Formula; Symmetry; System; Method; Remark; Result; experiment
ordered Sn0.125Ge0.125Si0.75; P-42m; +0.75% [110] uniaxial strain; PBE; -; "lattice constant a 5.663 Å; lattice constant c 5.636 Å; density 3.306 g/cm³; mean distance to the nearest neighbour 2.424 Å; shortest distance from Ge to its first shell of neighbours 2.441 Å; longest distance from Ge to its first shell of neighbours 2.446 Å"; -
HfO2 (hafnium oxide); P4_2/nmc; -; MACE-MPA-0+D3(BJ) (machine-learned potential); -; energy relative to the Pca21 structure 21.99 meV/atom; -
H4NF; P63mc; -1% biaxial strain in the (0001) plane; PBEsol; -; "mean electronic relative permittivity 1.834; long-wavelength refractive index (mean over directions) 1.354; birefringence (extraordinary less ordinary index) 0.003"; unstrained H4NF (solid, P63mc): refractive index = 1.315 (at 589 nm)
ScNbB4 (scandium niobium boride); Pmmm; -; optB88-vdW; -; density of states within about 0.2 eV of the Fermi level 0.124 states/eV per atom; -
Ca2TiSiO6; P4/mmm; +0.5% [110] uniaxial strain; PBEsol; -; volume 10.3 Å³ per atom; unstrained Ca2TiSiO6 (Fm-3m): volume = 10.17 Å³/atom (diffraction)
Mo2ReS5Se; P3m1; +3.6% shear strain between [1-100] and [0001]; PBE+D3(BJ); -; "density of states within about 0.2 eV of the Fermi level 0.361 states/eV per atom; spin polarisation near the Fermi level 23.38 %; largest spin moment on one atom 0.433 μB; energy relative to the unstrained cell 1.946 meV/atom; shear stress 1.036 GPa"; -
Y6InAlN8 (yttrium indium aluminum nitride); C2/m; -; PET-MAD-S 1.6+D3(BJ) (machine-learned potential); -; lowest optical phonon at the zone centre (negative if imaginary) -111.7 cm⁻¹; -
KScHf2O6; Pmm2; -; PET-OMat-S (machine-learned potential); -; lowest optical phonon at the zone centre (negative if imaginary) 19.40 cm⁻¹; -
Pb5TiV4O15 (lead titanium vanadium oxide); Cmm2; -; r2SCAN; -; net magnetic moment 0.00 μB per atom; -
Sc3Ga2AlN6 (scandium gallium aluminum nitride); P3m1; (0001) in-plane biaxial strain of +1.5%; PBE; -; "lattice constant a 3.409 Å; lattice constant c 15.72 Å; density 4.044 g/cm³; mean distance to the nearest neighbour 2.003 Å; shortest distance from N to its first shell of neighbours 1.913 Å; longest distance from N to its first shell of neighbours 2.154 Å"; -
SrZrRu6Si4; P6/mmm; at 4 GPa; MACE-MPA-0 (machine-learned potential); -; volume 16.0 Å³ per atom; -
Sn3N4 (tin nitride); I-43d; -; PBE; doubtful: it includes the strain energy of another functional's geometry; energy relative to the P31c structure 25.45 meV/atom; -